K2CaIBr3 [Cm], +3% uniaxial strain along [010]; PBEsol (remark: without LO-TO splitting); highest zone-center phonon: 201 cm⁻¹
ClF3H2Na2 [Pm], +1.5% isotropic strain within the (001) plane; MACE-MPA-0 (machine-learned potential) (remark: without LO-TO splitting); highest zone-center phonon: 1694 cm⁻¹
Ba2SiO4 [I4/mmm]; r2SCAN (remark: without LO-TO splitting); highest zone-center phonon: 697 cm⁻¹; vs expt.: Ba2SiO4 (Pnma): highest zone-centre phonon 910 cm⁻¹ (powder, Raman)
Cu2Ni [I4/mmm]; PET-OMat-S (machine-learned potential) (remark: without LO-TO splitting); highest zone-center phonon: 252 cm⁻¹